{"formula": "CsLu₂AuO₄", "sg": "P6̄m2", "xc": "HSE06", "theoretical minimum vertical gap between the valence and conduction bands [eV]": 3.10, "theoretical band gap with SOC [eV]": 2.86, "mass per unit volume [g/cm3]": 9.21, "formation energy with respect to competing phases [meV per atom]": 129}
{"formula": "D024 TiNi₃", "xc": "PBE", "volume per atom [A^3/atom]": 11.8, "experiment": "volume 11.67 Å³/atom (diffraction)"}
{"formula": "SrMoN₂", "sg": "P4/nmm", "xc": "r2SCAN", "net magnetization [μB per atom]": 0.00}
{"formula": "Nd(OH)₂Cl", "sg": "P2₁/m", "xc": "r2SCAN", "E_f [eV/atom]": -2.29}
{"formula": "K₂V₂As₂O", "sg": "I4/mmm", "xc": "r2SCAN", "E_f [eV/atom]": -1.12}
{"formula": "MnCoB", "sg": "Cmcm", "xc": "r2SCAN", "highest magnetic moment on any atom [Bohr magnetons]": 2.64, "saturation magnetization [T]": 1.82, "Fermi-level spin polarization magnitude [%]": 12, "ferromagnetic stabilization energy relative to the lowest competing magnetic order [meV per magnetic atom]": 48}
{"formula": "MgGa2Te4", "sg": "I-42m", "xc": "r2SCAN+rVV10", "net magnetization [μB per atom]": 0.00}
{"formula": "NaRhZn₂P", "sg": "P4/nmm", "xc": "HSE06", "theoretical E_gap [eV]": 0.00}
{"formula": "Be₂AlF₇", "sg": "R3̄", "xc": "r2SCAN", "E_f [eV/atom]": -3.64}
{"formula": "CuNiO(SO₄)", "sg": "P1̄", "xc": "r2SCAN+U", "net magnetization [μB per atom]": 0.12}
{"formula": "RbSbSe₂", "sg": "P2₁/c", "xc": "r2SCAN+rVV10", "remark": "the crystal is unstable", "energy required to release solid Se [eV/atom]": 0.56}
{"formula": "NaMgP", "sg": "P4/nmm", "xc": "HSE06", "theoretical minimum vertical gap between the valence and conduction bands [eV]": 2.43, "mass per unit volume [g/cm3]": 2.04, "formation energy with respect to competing phases [meV per atom]": -101}
{"formula": "half-Heusler ScPtBi", "xc": "r2SCAN", "volume per atom [A^3/atom]": 22.8}
{"formula": "Rb₂RhH₅", "sg": "P4₂nm", "xc": "r2SCAN", "volume per atom [A^3/atom]": 20.2}
{"formula": "Na₃LiRe₄O₁₆", "sg": "P1̄", "xc": "HSE06", "volume per atom [A^3/atom]": 16.9}
{"formula": "CaAlGeH", "sg": "P3m1", "case": "gap: HSE06, wavelength: 589, thickness: 500", "xc": "r2SCAN+rVV10 with independent particles and HSE06's gap", "ion-clamped dielectric constant within the independent-particle approximation (IPA)": 11.75}
{"formula": "KNi₄Te₂Se₂", "sg": "I4/mmm", "xc": "r2SCAN", "net magnetization [μB per atom]": 0.00}
{"formula": "Ba4PrBiSe4", "sg": "I4/mmm", "xc": "PBE", "mass per unit volume [g/cm3]": 5.53, "formation energy with respect to competing phases [meV per atom]": 35, "density of states at the Fermi energy [per eV per atom]": 0.016}
{"formula": "GdURu6C2", "sg": "Fm-3m", "xc": "r2SCAN", "mass per unit volume [g/cm3]": 12.00, "cohesive energy [eV/atom]": 6.46, "density of states at the Fermi energy [per eV per atom]": 0.66}
{"formula": "Mn₂FeO₆", "sg": "P2", "xc": "r2SCAN+U", "net magnetization [μB per atom]": 0.56}
{"formula": "9R-BaRuO₃", "sg": "R3̄m", "xc": "PBE", "volume per atom [A^3/atom]": 14.1, "experiment": "volume 13.78 Å³/atom (diffraction)"}
{"formula": "Li₂PbGeS₄", "sg": "I4̄2m", "xc": "r2SCAN", "high-frequency dielectric constant ε_∞ (r2SCAN)": 6.71}
{"formula": "Tl₂Cu₂HfSe₄", "sg": "C222", "xc": "r2SCAN+rVV10", "mass per unit volume [g/cm3]": 7.68, "formation energy with respect to competing phases [meV per atom]": 50, "cohesive energy [eV/atom]": 4.10}
{"formula": "BeAl₂O₄", "sg": "P6₃mc", "xc": "PBE0", "net magnetization [μB per atom]": 0.00}
{"formula": "Tl2PbTe2", "sg": "R-3m", "xc": "r2SCAN+rVV10", "mass per unit volume [g/cm3]": 8.23, "formation energy with respect to competing phases [meV per atom]": 36, "cohesive energy [eV/atom]": 2.94}
{"formula": "SrCrF4", "sg": "I4/mcm", "xc": "HSE06", "theoretical E_gap [eV]": 4.30}
{"formula": "KMn2Zn2As3", "sg": "R-3m", "xc": "r2SCAN", "highest magnetic moment on any atom [Bohr magnetons]": 4.01, "saturation magnetization [T]": 0.00, "ferromagnetic stabilization energy relative to the lowest competing magnetic order [meV per magnetic atom]": -271}
{"formula": "Y₂Hf₂O₇", "sg": "Cmcm", "xc": "r2SCAN", "theoretical E_gap [eV]": 4.09}
{"formula": "KLiMn2P2", "sg": "P4/nmm", "xc": "r2SCAN", "net magnetization [μB per atom]": 0.00}
{"formula": "Na₄VO₄", "sg": "P1̄", "xc": "r2SCAN", "mass per unit volume [g/cm3]": 2.82, "formation energy with respect to competing phases [meV per atom]": 11, "cohesive energy [eV/atom]": 4.33}
{"formula": "La₉Ni₂Sb₃As₆", "sg": "R3̄m", "case": "spin-unpolarized", "xc": "r2SCAN", "E_f [eV/atom]": -1.54}
{"formula": "SnBr₂", "sg": "Pnma", "xc": "r2SCAN", "high-frequency dielectric constant ε_∞ (r2SCAN)": 5.42}